First-principles data

| Crystal | Space group | Case | Theory | Remark | Result | measured |
|---|---|---|---|---|---|---|
| IrSi | Pnma | Fe migration by the vacancy mechanism, on Ir's site, paired with a vacancy of Ir, axes b < a < c | PBEsol on r2SCAN geometries | the same calculation in r2SCAN missed its lab check; an upper bound | activation energy of diffusion at a fixed vacancy concentration 2.85 eV | - |
| hexagonal gallium(III) nitride | - | complex formed by beryllium at an interstitial site and a manganese substitutional on gallium, charge +1, Cs symmetry, local vibrational mode: the 2nd highest of 7 | r2SCAN | - | fractional contribution of the defect's beryllium atom to the kinetic energy of the mode 0.47; mode kinetic energy fraction on N at 1.66 Å from the defect Be atom (higher value of 2 such neighbors) 0.14; fractional contribution to the mode's kinetic energy from the smaller contributor of 2 nitrogen atoms 1.66 Å from the defect's beryllium 0.13; modal KE fraction (N neighbour, 1.73 Å from defect Be) 0.02; polar angle θ of the displacement relative to c (defect Be) 88 degrees | - |
| wolfram (W) | Im-3m | - | PBEsol | - | cell volume per atom 15.7 Å^3/atom | volume 15.85 Å³/atom (298 K, diffraction) |
| NH2/Mo(110) with 2.3 acac nm⁻² preadsorbed | - | 1.75 nm² cell, acac: acetylacetonate | optB88-vdW//rev-vdW-DF2 | the same calculation in rev-vdW-DF2 missed its lab check on clean surfaces; the layer rearranges into a lower form than its reference; the clean surface's cell may differ in width | ΔE_ads relative to the clean surface (positive = weaker adsorption) 0.18 eV | - |
| bare (-111) surface of monoclinic HfO2 | - | N atom (bonded to 2 C and Zr, and to Hf of the surface; one of 2 alike) of intact adsorbed Zr(NMe2)4, at a coverage of 0.76/nm² | HSE06 ΔSCF on r2SCAN+rVV10 geometries | its lab check passed, but had no case like this | BE(N 1s) relative to E_vac of the surface prior to adsorption (single-line experimental calibration) 402.89 eV | - |
| zinc-blende ZnSe | F-43m | lithium substitutional on zinc, charge -1, Td symmetry, local vibrational mode: the only one, 3-fold degenerate | r2SCAN | - | isotope shift Δω of the harmonic mode frequency for the ⁶Li defect relative to the ⁷Li defect 28.8 cm-1 | - |
| bare Cu(111) | - | surface Cu atom (bonded to 9 Cu, and to N of the adsorbate; 0.1 Å above the adsorbate-free surface's top heavy atom) beside intact adsorbed SiH2(NMe2)2, coverage 1.14 per nm² | r2SCAN ΔSCF on r2SCAN+rVV10 geometries | its lab check passed, but had no case like this | BE(Cu 2p3/2) relative to the Fermi edge with single-line experimental calibration 932.58 eV; Cu 2p3/2 chemical shift referenced to the substrate's own Cu 2p3/2 line -0.22 eV; Cu 2p3/2 BE shift from the substrate line (initial-state part only) -0.24 eV; screening component of the substrate-referenced copper 2p3/2 binding-energy shift 0.02 eV | - |
| Si-N bond breaking in silicon nitride (modeled by the cluster Si(NH2)2(OH)-NH2) by an aqueous etchant of HF plus HCl | - | associative reaction path, 1 M etchant as a preformed complex, 3 added explicit waters | B3LYP-D4/C-PCM | this method missed its lab check; ωB97M-V's Si-N barriers are far below those from measured etch rates | G(top) − G(bottom) at 25 °C for the two points that set the ωB97M-V barrier 33.4 kJ mol⁻¹ | - |